Calculated properties

Compound & Space group & Case & Functional & Remark & Result & experiment \\
\hline
silicon (Si) & - & As–Pt defect pair (As$_{Si}$–Pt$_{Si}$), charge -1, spin 1, about C3v symmetry, nucleus: Si with 1 Pt at 2.31 Å and 3 Si at 2.33 to 2.36 Å, 2.31 Å from the atom with the most spin, mean of 3 alike & r²SCAN on HSE06 geometries & the ground state is unsure; sensitive to the k-mesh; rough, as it's sensitive to the k-mesh; the isotropic part lacks core polarization & ²⁹Si a$_{iso}$ -52.9 MHz; ²⁹Si anisotropic hyperfine parameter b (with A∥ = a + 2b) -9.49 MHz & - \\
ordered Ga$_{0.125}$Al$_{0.875}$N & Cm, No. 8 & Mg-on-Ga substitution (Mg$_{Ga}$), an ordered alloy, with the pure elements as reservoirs & rev-vdW-DF2 with HSE06 band edges & not checked against measurements & formation energy ΔE$_{f}$ with the Fermi level at the center of the bandgap -0.09 eV; thermodynamically stable charge state at E$_{F}$ = E$_{VBM}$ + E$_{g}$/2 -1 e & - \\
orthorhombic platinum silicide & Pnma, No. 62 & - & RPA@PBEsol//rev-vdW-DF2 & not checked against measurements & E$_{form}$ -0.63 eV atom⁻¹ & formation enthalpy -120 kJ/mol (298.15 K) \\
tetragonal P42/nmc phase of ZrO$_{2}$ with Nb substituting on 12.5% of the cation sublattice, charge-balanced by vacancies on 3.12% of the cation sites & - & stress-free, one quasi-random Zr27Nb4O64 cell & DFT-PBEsol & the same calculation in r2SCAN+rVV10 missed its lab check; the tetragonal cell is distorted, and is tetragonal only on average & ⟨ε^S⟩, static relative permittivity 50.9; lowest principal low-frequency permittivity at constant strain, electronic plus ionic 22.3; intermediate principal value of the clamped static dielectric tensor 61.8; highest principal component of the static clamped-strain permittivity 68.5 & - \\